Within r2SCAN meta-GGA, cubic lead zirconium oxide (relaxed from Pm-3m) is found to have a mean atomic volume of 14.3 Å^3/atom. As measured, PbZrO3 (Pbam) has a volume of 14.27 Å³/atom (100 K, diffraction).

Within r2SCAN meta-GGA, tetragonal RuNiGe2 (ruthenium nickel germanide) [P4/mmm] ([110]–[001] shear strain: +1.8%) is found to have a density of states within about 0.2 eV of the Fermi energy of 0.465 states/eV per atom, an average Fermi velocity of 4.527 10⁵ m/s, a strain-induced change in total energy of 0.405 meV per atom and a shear stress of 0.560 GPa.

TaNbAsP [Imm2] was studied in r2SCAN meta-GGA (remark: doubtful: the average over energy may be far from the value at the Fermi level itself, and can even change the other way), where its density of states within about 0.2 eV of the Fermi energy equals 0.147 states/eV per atom.

Ga8P3As2Sb3 [Pm] (+1.2% biaxial strain in the (100) plane) was studied in GGA-PBE, where its mean atomic volume equals 25.3 Å^3/atom.

Within r2SCAN meta-GGA, trigonal TaWS2Se2 [P3m1] (at 1.5 GPa) is found to have a calculated E_gap of 0.00 eV.

Within GGA-PBE, alpha-quartz SiO2 [P3221] (remark: doubtful: the differences between the cells may be largely numerical noise or rounding) is found to have a conduction-band effective mass of 0.54 m_0. Experiment gives SiO2 (amorphous) an electron mass of 0.5 m_e (film, tunnelling effective mass, thermally grown thin oxide, Fowler-Nordheim tunnelling).

tetragonal PbTiO3 [P4mm] (+1.2% uniaxial strain along [100]) was studied in PET-OMat-S (machine-learned potential), where its mean atomic volume equals 14.0 Å^3/atom. Experiment gives unstrained PbTiO3 (P4mm) a volume of 12.63 Å³/atom (diffraction).

Within GGA-PBEsol, hexagonal CeYIr6B4 (cerium yttrium iridium boride) [P6/mmm] (keeping the CeYCo6B4 lattice) is found to have a mean nearest-neighbour (NN) spacing of 2.199 Å and an average nearest-neighbor distance at the 4-coordinate Ir site of 2.069 Å.

monoclinic ordered Si2.5Ge0.5N4 [Cc] (-2.4% [100] uniaxial strain) was studied in r2SCAN meta-GGA, where its maximum distance from N to its first-shell neighbors equals 1.840 Å and its mean transverse strain ε_trans equals 0.586 %.

monoclinic ordered ZnGe0.5Si0.5N2 [Pc] (+2% uniaxial deformation along [001], cell otherwise fixed) was studied in GGA-PBEsol, where its harmonic average of the effective mass of holes over crystal directions equals 0.718 m_0, its strain-induced change in total energy equals 4.382 meV per atom and its uniaxial stress (tension positive) equals 6.690 GPa.

cubic ordered Si0.5Sn0.5 [Fm-3m] was studied in DFT-LDA, where its density of states within about 0.2 eV of the Fermi energy equals 0.501 states/eV per atom, its average Fermi velocity equals 13.31 10⁵ m/s and its structural energy difference relative to the C222 form equals 34.86 meV per atom.

Within GGA-PBE, tetragonal BaZnPF [P4/nmm] is found to have a mean atomic volume of 20.7 Å^3/atom. As measured, BaZnPF (P4/nmm) has a volume of 20.42 Å³/atom (293 K, diffraction).

Within r2SCAN meta-GGA, a two-dimensional structure of ZrS2 (zirconium(IV) sulfide) (keeping the SnS2 lattice) is found to have an EA of 5.26 eV.

rhombohedral CaCN2 (calcium carbodiimide) [R-3m] (-2.4% [11-20] uniaxial strain) was studied in GGA-PBE, where its harmonic average of the effective mass of holes over crystal directions equals 0.864 m_0, its strain-induced change in total energy equals 2.208 meV per atom and its uniaxial stress (tension positive) equals -1.930 GPa.

Within SevenNet-l3i5 (machine-learned potential), VMoN2 [P-3m1] (+3% uniaxial strain along [0001], other dimensions held) is found to have a strain-induced change in total energy of 20.72 meV per atom and a uniaxial stress (tension positive) of 22.44 GPa.

tetragonal Sn2PbP2 (tin lead phosphide) [P-4m2] was studied in GGA-PBE, where its enthalpy of formation equals 0.11 eV/atom.

Within PW91, hexagonal MoPI [P-6m2] (at 1.5 GPa) is found to have a density of states within about 0.2 eV of the Fermi energy of 0.639 states/eV per atom.

orthorhombic ordered Ba0.5Sr0.5HfO3 [Pmm2] (+2% biaxial strain parallel to (100)) was studied in r2SCAN meta-GGA, where its calculated minimum vertical band gap equals 4.363 eV.

orthorhombic NaAgS (sodium silver sulfide) [Pnma] (at 2 GPa) was studied in LAK, where its calculated E_gap equals 0.94 eV.

Within PET-MAD-S 1.6 (machine-learned potential), tetragonal Hf2Au intermetallic [I4/mmm] (+1.5% biaxial strain parallel to (001)) is found to have a lowest zone-center optical phonon frequency (negative if imaginary) of 84.32 1/cm.

trigonal ordered In0.5Ga0.5Sb [P3m1] was studied in r2SCAN meta-GGA, where its mean atomic volume equals 32.0 Å^3/atom.

Within GGA-PBEsol, NbRu [P4/mmm] (-0.5% uniaxial strain along [110]) is found to have a mean atomic volume of 15.4 Å^3/atom. When unstrained NbRu (P4/mmm) is measured, the volume is 15.88 Å³/atom (diffraction).

Within r2SCAN meta-GGA, rhombohedral SnZnO2 (tin zinc oxide) [R3m] (remark: doubtful: it includes the strain energy of another functional's geometry) is found to have an enthalpy of formation of -1.21 eV/atom.

BaCrSb2 [I4/mmm] (at 2 GPa) was studied in GGA-PBE, where its magnetization M equals 0.00 Bohr magnetons per atom.

Within GGA-PBEsol, tetragonal Co2ZrSi2 (cobalt zirconium silicide) [I4/mmm] (+1.5% [001] uniaxial strain) is found to have a mean atomic volume of 13.3 Å^3/atom.

Within EAM (force field), Fe2Co3Ni3 [Fmmm] is found to have a mean atomic volume of 11.2 Å^3/atom.

hexagonal SnC (tin monocarbide) [P63mc] was studied in GGA-PBE, where its calculated E_gap equals 1.06 eV.

hexagonal BiVSe4 (bismuth vanadium selenide) [P-6m2] was studied in PBE+D3(BJ), where its density of states within about 0.2 eV of the Fermi energy equals 0.541 states/eV per atom, its spin polarization near EF equals -7.20 % and its highest spin moment of any atom equals 0.995 Bohr magnetons.

Within GGA-PBEsol, cubic TiTaRu2 intermetallic [Fm-3m] (remark: doubtful) is found to have a density of states within about 0.2 eV of the Fermi energy of 0.827 states/eV per atom.

Within PET-OMat-S+D3(BJ) (machine-learned potential), Cs3Cl2Br [Immm] is found to have an enthalpy of formation of -2.16 eV/atom.

Within GLLB-SC, BaPbO3 [Imma] (-1.5% uniaxial strain along [100], other dimensions held) (remark: doubtful: the differences between the cells may be largely numerical noise or rounding) is found to have a conduction-band effective mass of 0.40 m_0.

Within r²SCAN+rVV10, orthorhombic Si7C9 [Pmm2] (at 0.5 GPa) is found to have a maximum distance from C to its first-shell neighbors of 1.715 Å and a (V − V0)/V0 of -1.344 %.